Computed values

Calculations on NiCoFe (P3m1, trigonal) (+1.5% [0001] uniaxial strain) with GGA-PBEsol yield a total magnetic moment per atom of 1.56 Bohr magnetons per atom. In the lab, unstrained Fe0.3333Co0.3333Ni0.3333 (alloy, Fm-3m) shows a saturation moment per atom of 1.7 μB (5 K, SQUID magnetometry).